Computed values

At the PBEsol level, Nb3Cu [Cmmm] (on the lattice of V3Cu) shows a density of electronic states g(E) within roughly 0.2 eV on either side of the Fermi level of 0.480 states/eV per atom, a mean carrier speed at the Fermi energy of 6.149 10⁵ m/s, a modulus of rigidity (Hill average) of 135.6 GPa, a Young's modulus E in the Hill approximation of 369.0 GPa, an isotropic Poisson ratio (VRH) of 0.361 and a longitudinal acoustic velocity (polycrystalline average) of 7.403 km/s.

At the PET-MAD-S 1.6 (machine-learned potential) level, U2Ta [P6/mmm] shows a lowest Γ-point phonon frequency excluding acoustic modes (imaginary reported as negative) of 37.27 cm^-1.

At the r2SCAN level, tetragonal Cu2BaO2 [#141] (-1.5% equibiaxial strain in (110)) shows an E(ε) − E(0) of 2.665 meV per atom and a mean in-plane stress (negative in compression) of -1.635 GPa.

At the HSE03 level, orthorhombic AlNi6Mn5 [#71] shows a magnetic moment per atom of 2.17 Bohr magnetons per atom.

At the PBEsol level, tetragonal LiSrSeF [#129] shows a lattice constant a of 4.071 Å, a length of lattice vector c of 8.981 Å, a mass density of 4.295 g/cc and an average nearest-neighbour interatomic distance of 2.507 Å.

According to rev-vdW-DF2, HgTcF6 [C2/m] (+2.25% shear strain between [001] and [010]) has an E(ε) − E(0) of -0.049 meV per atom and a shear stress of -0.033 GPa.

At the PET-OMat-S (machine-learned potential) level, orthorhombic IrNiCo2Hf4 [#25] shows a lowest Γ-point phonon frequency excluding acoustic modes (imaginary reported as negative) of 27.76 cm^-1.

At the r2SCAN level, rhombohedral CuAgCl6 [#148] (at 3 GPa) shows a lattice constant a of 5.892 Å, a length of lattice vector c of 16.28 Å, a mass density of 3.909 g/cc, an average nearest-neighbour interatomic distance of 2.324 Å, a min. Cl–1NN distance of 2.307 Å and a maximum first-shell bond length around chlorine of 2.445 Å.

According to PBEsol+D3(BJ), monoclinic C4H8CuN2O4 [#14] (at 6 GPa) has a magnetic moment per atom of 0.05 Bohr magnetons per atom.

According to GFN1-xTB (tight binding), 21R-silicon carbide (at 6 GPa) has an atomic volume of 11.0 Å³ per atom. When SiC (P3m1) at ambient pressure is measured, the volume is 10.34 Å³/atom (diffraction).

At the r2SCAN level, tetragonal BiAlPt2ZrHf [#82] shows a lattice constant a of 6.346 Å, a length of lattice vector c of 12.66 Å, a mass density of 11.67 g/cc, an average nearest-neighbour interatomic distance of 2.670 Å, a min. Bi–1NN distance of 2.815 Å and a maximum first-shell bond length around bismuth of 3.228 Å.

At the SevenNet-l3i5 (machine-learned potential) level, orthorhombic Co2Ru3Cr [#38] shows a modulus of rigidity (Hill average) of 70.32 GPa, a Young's modulus E in the Hill approximation of 192.3 GPa, an isotropic Poisson ratio (VRH) of 0.367, a longitudinal acoustic velocity (polycrystalline average) of 5.744 km/s, a shear sound speed (polycrystalline) of 2.629 km/s and a θD from the mean sound velocity of 376.4 K.

At the LAK level, Ta2O5 [C2/m] (-2.25% biaxial strain in the (010) plane) shows an electron effective mass m* of 0.72 m_0.

According to LDA, YMnTiSn2 [I-4m2] has a density of electronic states g(E) within roughly 0.2 eV on either side of the Fermi level of 0.659 states/eV per atom, an electron spin polarization in an energy window around EF of -9.47 % and a highest spin moment of any atom of 2.301 μB.

According to WC, cubic NbHfSrKO6 [#216] has an atomic volume of 13.2 Å³ per atom.

At the r2SCAN level, monoclinic Sn5SiC4 [#8] shows a density of electronic states g(E) within roughly 0.2 eV on either side of the Fermi level of 0.301 states/eV per atom.

At the PBEsol+D3(BJ)-ATM level, tetragonal Bi2LaO4Cl [#123] (-0.5% equibiaxial strain in (001)) shows an atomic volume of 16.8 Å³ per atom.

According to GW (G0W0 from r2SCAN), a sheet of Mo2S2SeTe (+1.6% biaxial strain in its plane) has a theoretical band-gap energy of 2.08 eV.

According to HSE06+D3(BJ), Y2CAt2 [P-3m1] has a theoretical band-gap energy of 0.78 eV.

According to r2SCAN, orthorhombic Ni2W [#63] (-1% equibiaxial strain in (001)) has a maximum first-shell bond length around tungsten of 2.591 Å and a strain along the (001) plane normal of 0.666 %.

At the B1WC level, monoclinic TlH2N [#11] ((001) plane strained biaxially by +1.5%, remaining dimensions unchanged) (remark: doubtful: a control may not isolate what it is meant to, or may not be quite as described) shows a theoretical band-gap energy of 1.56 eV.

According to HISS+SOC, tetragonal Al4NiRh3 [#123] has a theoretical band-gap energy of 0.00 eV.

At the HLE17 level, orthorhombic MgRb2IBr3 [#71] shows a theoretical minimum direct band gap of 4.408 eV.

At the PBEsol+D3(BJ) level, Cs4MgCdSn2 [Cm] (remark: doubtful: it includes the strain energy of another functional's geometry) shows a ΔEf of -0.27 eV/atom.